Computed values

- CsN$_{2}$Ta (I$\bar{4}$2d, No. 122): r²SCAN+rVV10 with independent particles and HSE06's gap electronic contribution to the relative permittivity at the independent-particle level 5.40, Abbe number 10.7, spread of the absorption onset energy E$_{onset}$ between polarisations 0.13 eV, linear absorption coefficient at a wavelength of 589 nm 0.00 per μm
- AuGa$_{8}$ (R$\bar{3}$m, No. 166): r²SCAN, from the optical spectrum Drude plasma frequency 9.20 eV
- O$_{6}$Rb$_{2}$UZr (P4mm, No. 99): HSE computed bandgap 3.58 eV
- K3Na(SO4)2 (P-3m1): r²SCAN+rVV10 (remark: without LO-TO splitting) highest phonon wavenumber at q = 0 (without LO–TO splitting) 1223 cm^-1
- n = 3 Ruddlesden-Popper Ca$_{4}$O$_{10}$Ti$_{3}$: r²SCAN computed bandgap 2.87 eV
- La3B2N3 (P2/m): r²SCAN net magnetization 0.00 μB per atom
- YZn3 (Pnma): r²SCAN D$_{calc}$ 6.55 g/cc, energy relative to the most stable decomposition products -4 meV per atom, cohesive energy 2.54 eV/atom, density of states at the Fermi energy 0.42 per eV per atom
- B$_{4}$Li$_{2}$O$_{7}$ (I4$_{1}$cd, No. 110): PBEsol, of the electrons alone, at long wavelengths refractive index 1.619, birefringence Δn 0.059 [observed: refractive index = 1.5729 (single crystal, at 365.015 nm, along c, 298 K), size of the birefringence = 0.055 (at 1014 nm)]
- LiGe (I41/amd): r²SCAN atomic volume 15.7 Å³ per atom [observed: LiGe (I41/a): volume = 17.23 Å³/atom (293 K, diffraction)]
- Na2BaMgV2O8 (P-3): r²SCAN computed smallest direct gap 4.36 eV
- O$_{3}$PbTi (P4mm, No. 99): DFT-LDA net magnetization 0.00 μB per atom
- Cl$_{4}$InLi (P2/c, No. 13): HSE computed bandgap 4.43 eV